Computed values

DFT (r2SCAN) run on PdS (P4₂/mmc, No. 131) finished: G_VRH = 21.46 GPa, VRH Young's modulus = 60.50 GPa, stiffness matrix element C11 = 159.2 GPa, stiffness matrix element C12 = 48.01 GPa, stiffness matrix element C13 = 102.6 GPa, stiffness matrix element C33 = 246.8 GPa
DFT (PBEsol) run on α-quartz GeO₂ (P3₂21, No. 154) finished: volume = 14 Å³ per atom; vs expt.: volume = 13.53 Å³/atom (diffraction)
DFT (LDA) run on beta-CoAl, (110) surface, 12.0 Å film finished: DOS within ~0.2 eV of EF = 0.529 states/eV per atom
rVV10 run on ordered W₀.₂₅Mo₀.₇₅S₂ (P6̄m2, No. 187), neutral tungsten-on-molybdenum antisite (site 1 of 2), 48-atom cell, from the pure elements finished: energy of formation = 0.2 eV
DFT (PBEsol) run on zinc blende GaP (F4̄3m, No. 216), neutral gallium vacancy defect, 32-atom cell, Ga-rich finished: energy of formation = 4.4 eV
DFT (r2SCAN) run on rock salt RbH, rubidium-site potassium, 1 in 27 finished: lattice parameter a = 5.991 Å, mean dopant-site bond length (CN = 6) = 2.924 Å, volume change per atom = -0.570 %
DFT (PBEsol) run on thiospinel LiTi₂S₄, neutral titanium vacancy defect, 28-atom cell finished: DOS within ~0.4 eV of EF = 0.136 states/eV per atom
DFT (PBEsol) run on Na₄MgAu (I422, No. 97), magnesium-site lithium, 1 in 4 finished: DOS within ~0.4 eV of EF = 0.389 states/eV per atom
DFT (r2SCAN) run on Y3C2I (P-3m1) finished: calculated Eg^dir = 0.638 eV
DFT (PBEsol) run on m-ZrO₂, (001) surface, 10.4 Å film finished: ionization energy = 7.1 eV
DFT (PBEsol) run on zinc-blende CdTe (F-43m), (110) surface, 6.9 Å film finished: ionization energy = 5.2 eV; vs expt.: ionisation energy = 5.8 eV ((110) face)
vdW-DF2 run on NiSi2 (Fm-3m), (111) surface, 12.4 Å film finished: work function = 4.6 eV; vs expt.: NiSi2 (Fm-3m): work function = 5.03 eV
optB88-vdW run on HfTaTe₄ (P2/m, No. 10), free-standing 2D crystal, 3 layers finished: DOS within ~0.2 eV of EF = 0.527 states/eV per atom
PBE+D3(BJ) run on ordered Hf₀.₅Zr₀.₅S₂ (C2/m, No. 12) finished: calculated bandgap = 0.7 eV
DFT (r2SCAN) run on Ga₂Al₃PSb₄ (R3m, No. 160), (112̄0) surface, 6.4 Å film finished: calculated Eg^dir = 0.429 eV
hybrid DFT (HSE06) run on α-TiNBr (Pmmn, No. 59) finished: calculated Eg^dir = 1.538 eV
DFT (PBE) run on Al₄GeO₈ (C2/m, No. 12), (001) surface, 22.9 Å film finished: surface energy = 1.4 J m⁻²
DFT (r2SCAN) run on Si₆Ge₂CSn₃ (Cm, No. 8) (remark: doubtful: the cell and its end members may not have kept one structure) finished: formation energy referenced to the Cm phases of Si₂GeSn and Si₂CSn = 123.4 meV per atom
MACE-MPA-0 (machine-learned potential) run on CdZnSSe (P3m1, No. 156), (112̄0) surface, 4.1 Å film finished: surface energy = 0.2 J m⁻²
DFT (PBE) run on NbAsO₅ (P4/nmm, No. 129) finished: G_VRH = 45.16 GPa, VRH Young's modulus = 113.6 GPa, stiffness matrix element C11 = 227.0 GPa, stiffness matrix element C12 = 54.40 GPa, stiffness matrix element C13 = 47.78 GPa, stiffness matrix element C33 = 69.17 GPa
r2SCAN+D4 run on ordered AlP₀.₅As₀.₅ (R3m, No. 160), (112̄0) surface, 5.9 Å film finished: electron affinity (EA) = 5.1 eV
DFT (r2SCAN) run on MoB₄ (Immm, No. 71), boron-site zinc, 1 in 20 finished: DOS within ~0.4 eV of EF = 0.142 states/eV per atom
PBE+D3(BJ) run on alpha-SnO (P4/nmm, No. 129) finished: lattice parameter a = 3.834 Å, length of lattice vector c = 4.731 Å, theoretical density = 6.433 g cm⁻³, average distance from each atom to its closest neighbor = 2.241 Å, mean spacing of neighbouring layers = 4.731 Å; vs expt.: a = 3.804, c = 4.826 Å (tetragonal PbO (B10) type), density = 6.4 g/cm³ (tetragonal, PbO (red) type, X-ray)
DFT (PBEsol) run on PdAu₂Ag (P2/m, No. 10), gold-site magnesium (next to 2 Ag, 6 Au and 4 Pd), 6.25% Mg finished: lattice parameter a = 4.845 Å, lattice parameter b = 2.885 Å, length of lattice vector c = 4.865 Å, mean dopant-site bond length (CN = 12) = 2.825 Å, volume change per atom = -0.132 %